{"compound": "SrCaMgPSb", "space_group": "Cmc21", "method": "DFT-r2SCAN", "hole conductivity effective mass (directional harmonic mean) [m_0]": 0.492}
{"compound": "BaCu4As2", "space_group": "Cmmm", "system": "at 10 GPa", "method": "DFT-r2SCAN", "remark": "without LO-TO splitting", "highest phonon wavenumber at q = 0 (without LO–TO splitting) [cm-1]": 285}
{"compound": "LuSeO3F", "space_group": "No. 11", "method": "DFT-HSE06", "calculated energy band gap [eV]": 5.55}
{"compound": "ordered In0.25Al0.75P0.25Sb0.75", "space_group": "No. 25", "method": "OFR2", "atomic volume [Å³/atom]": 27.9}
{"compound": "BaAgO2", "space_group": "Cmmm", "method": "DFT-r2SCAN", "formation energy [eV per atom]": -1.51}
{"compound": "ordered Ga0.75Al0.25Sb0.25As0.75", "space_group": "No. 38", "method": "DFT-PBEsol", "atomic volume [Å³/atom]": 24.2}
{"compound": "CsRbTe", "space_group": "No. 131", "method": "rSCAN", "conduction-band effective mass [m_0]": 0.32}
{"compound": "wurtzite CdS", "space_group": "P63mc", "system": "+1.5% biaxial strain in the (11-20) plane", "expt.": "unstrained CdS (P63mc): volume 25.12 Å³/atom (diffraction)", "method": "Stillinger-Weber (force field)", "atomic volume [Å³/atom]": 25.4}
{"compound": "Zn4O3S", "space_group": "No. 121", "system": "pressure: 12 GPa", "method": "DFT-r2SCAN", "volumetric strain [%]": -7.682}
{"compound": "AgCuZnGeTe4", "space_group": "No. 82", "method": "DFT-PBEsol", "lowest Γ-point phonon frequency excluding acoustic modes (imaginary reported as negative) [cm-1]": 40.37, "lattice thermal conductivity at 300 K, averaged over x, y and z [W m-1 K-1]": 3.844, "300 K lattice thermal conductivity (LTC) transverse to the c axis [W m-1 K-1]": 4.032, "lattice thermal conductivity in the c direction at 300 K [W m-1 K-1]": 3.467, "Tr(κ_L)/3 at 300 K with zero isotopic mass variance [W m-1 K-1]": 3.894}
{"compound": "Mg4LaZn", "space_group": "No. 123", "method": "WC", "formation energy [eV per atom]": -0.04}
{"compound": "ZnAlAsO", "space_group": "No. 29", "method": "DFT-r2SCAN", "hole conductivity effective mass (directional harmonic mean) [m_0]": 0.666}
{"compound": "SrYAgSe3", "space_group": "No. 63", "method": "DFT-PBEsol", "hole conductivity effective mass (directional harmonic mean) [m_0]": 0.363, "G_Hill [GPa]": 15.90, "VRH Young's modulus [GPa]": 43.17, "Poisson's ratio (Voigt–Reuss–Hill average)": 0.357, "polycrystalline longitudinal elastic wave velocity v_l [km/s]": 3.496}
{"compound": "Cs3SO4Cl", "space_group": "No. 215", "method": "DFT-HSE06", "calculated energy band gap [eV]": 5.28}
{"compound": "Ba2CuNiO4", "space_group": "No. 12", "system": "biaxially strained by -1% in the (001) plane", "method": "DFT-PBEsol", "atomic volume [Å³/atom]": 15.3}
{"compound": "MgZr2Rh", "space_group": "No. 99", "system": "+1.5% axial strain in the [110] direction", "method": "optB88-vdW", "atomic volume [Å³/atom]": 19.8}